With GGA-PBEsol, we obtain for hexagonal manganese(II) selenide (MnSe) in P63/mmc, hexagonal (remark: not the ground state; doubtful) an energy of formation of -0.2 eV per atom. Measurements on MnSe (Fm-3m) find a formation enthalpy of -156 kJ/mol (give or take 0.054, at 298 K, by Knudsen effusion).